Simulation summary

## TiV2NbO8 (space group C222, No. 21)
AM05 results
remark: doubtful: it includes the strain energy of another functional's geometry
ΔH_f: -2.69 eV atom⁻¹

## Ni6AlS2 (space group I4mm)
PBEsol results
atomic volume: 12.0 A^3/atom

## SiSn (space group P3m1)
LDA results
calculated smallest direct gap: 0.525 eV

## Ag2ZnGeS4 (space group I-42m, No. 121)
PET-OMAD-S (machine-learned potential) results
bulk modulus B: 67 GPa

## CsRbK2Pt2Te4 (space group C2, No. 5), (010)-plane biaxial strain: -1%
HSE06 results
calculated smallest direct gap: 2.164 eV
energy relative to the unstrained structure: 1.495 meV per atom
average in-plane stress (σ_xx + σ_yy)/2 (tensile > 0): -0.686 GPa

## Sr2CaGa2As4 (space group C2/m, No. 12), (001)-plane biaxial strain: -3.6%
PBEsol results
atomic volume: 23.5 A^3/atom

## MgPb3S2SeTe (space group I4mm, No. 107)
PBEsol results
threshold energy for strong absorption (10 per micrometer): 1.409 eV
reflectance R at λ = 589 nm: 49.20 %
n(589 nm): 4.797
589 nm extinction coefficient: 2.041
n(193 nm): 1.242
193 nm extinction coefficient: 1.960

## Mn2Rh3Bi (space group P-3m1, No. 164)
HSE06 results
mean density of states in a window of roughly ±0.2 eV centred on E_F: 0.201 states/eV per atom
spin polarization P close to the Fermi level: 65.59 %
largest atomic spin magnetic moment: 4.189 Bohr magnetons

## CaTiRhP2 (space group I-4m2)
PBEsol results
ΔH_f: -1.08 eV atom⁻¹

## Hf2Pt2GaBi (space group Pmn21)
LC-ωPBE results
remark: doubtful: it includes the strain energy of another functional's geometry
E − E(I-42d ordering): 102.4 meV per atom

## ZrIr6Al (space group P4/mmm, No. 123)
M06-SX results
calculated E_gap: 0.00 eV

## MnMoO4 (space group P4/nbm, No. 125), with the lattice vectors of CaMoO4
PBEsol results
largest atomic spin magnetic moment: 4.522 Bohr magnetons
median optical transition energy E_med: 5.474 eV

## Sc2Rh4TlAl (space group P4/mmm)
MACE-MPA-0 (machine-learned potential) results
atomic volume: 16.1 A^3/atom

## RbBi2 (space group Fd-3m)
MACE-MPA-0 (machine-learned potential) results
atomic volume: 38.1 A^3/atom

## Ba2PbAsBi (space group Cmc21)
PBEsol results
atomic volume: 37.8 A^3/atom

## Ta3HfO8 (space group P2/c)
PBEsol results
atomic volume: 10.2 A^3/atom

## Sn3P4 (space group P-43m, No. 215)
PBEsol results
remark: without LO-TO splitting
highest Γ-point phonon frequency: 307 cm⁻¹

## Fe6Pt3PdNi2 (space group P4/mmm, No. 123)
PBEsol+DMFT results
calculated E_gap: 0.00 eV

## Ir2Ni2GeSi (space group P4mm, No. 99)
PBEsol+DMFT results
largest long-lived d-shell local moment in the paramagnetic state: 0.096 Bohr magnetons
max. d-shell μ_inst: 0.987 Bohr magnetons
effective mass enhancement: 1.163

## Ga3Al2P4Sb (space group R3m, No. 160)
r²SCAN results
calculated smallest direct gap: 0.343 eV

## KAlSiO4 (space group I-4, No. 82), (001)-plane biaxial strain: -1.5%
HSE06 results
unit-cell edge length a: 5.259 Å
lattice parameter c: 7.718 Å
D_calc: 2.461 g/cc
mean nearest-neighbour distance: 1.796 Å
shortest bond length from K to its first coordination sphere: 2.756 Å
largest K–ligand distance in the first coordination shell: 2.756 Å
experiment: unstrained KAlSiO4 (phase not stated): density = 2.5 g/cm³

## Pb4H6Cl10Si4 (space group P-1, No. 2), P = 1.5 GPa
HSE06+D3(BJ) results
calculated smallest direct gap: 2.667 eV

## Ir2Pt7 (space group P-31m)
r²SCAN+rVV10 results
atomic volume: 14.9 A^3/atom

## Pb3HgZnS5 (space group R3m, No. 160)
SevenNet-0 (machine-learned potential) results
ΔH_f: -0.40 eV atom⁻¹

## TiMoCo8Al2 (space group P3m1, No. 156)
r²SCAN results
remark: doubtful
atomic volume: 12.2 A^3/atom

## SnGe (space group P21, No. 4)
PBEsol results
Voigt–Reuss–Hill shear modulus: 28.18 GPa
VRH-averaged elastic modulus E: 70.50 GPa
Hill-averaged Poisson ratio: 0.251
Vickers hardness predicted by an empirical model: 4.256 GPa
v_L (polycrystal): 3.648 km s⁻¹
polycrystalline transverse sound velocity: 2.104 km s⁻¹

## C2H3N (space group P21/c, No. 14), P = 1.5 GPa
rVV10 results
atomic volume: 8.9 A^3/atom
experiment: C2H3N (P21/c) at ambient pressure: volume = 9.72 Å³/atom (293 K, diffraction)

## W2PtAl3 (space group R-3m, No. 166)
HSEsol+SOC results
calculated E_gap: 0.00 eV

## TiWNi2Si2 (space group P21/m), at 7.5 GPa
r²SCAN results
largest W–ligand distance in the first coordination shell: 3.192 Å
ΔV/V: -3.105 %

## YScO3 (space group Pmn21)
GW (G0W0 from r²SCAN) results
calculated E_gap: 3.91 eV
experiment: YScO3 (phase not stated): band gap = 5.8 eV (film, co-sputtered on Ge)

## Hg3Cu7 (space group C2/m, No. 12)
r²SCAN results
unit-cell edge length a: 13.99 Å
b-axis length: 3.948 Å
lattice parameter c: 5.404 Å
D_calc: 12.07 g/cc
mean nearest-neighbour distance: 2.612 Å
β angle of the conventional unit cell: 105.1 °

## Mg4RuZn3 (space group P4/mmm, No. 123)
PBEsol results
ΔH_f: -0.01 eV atom⁻¹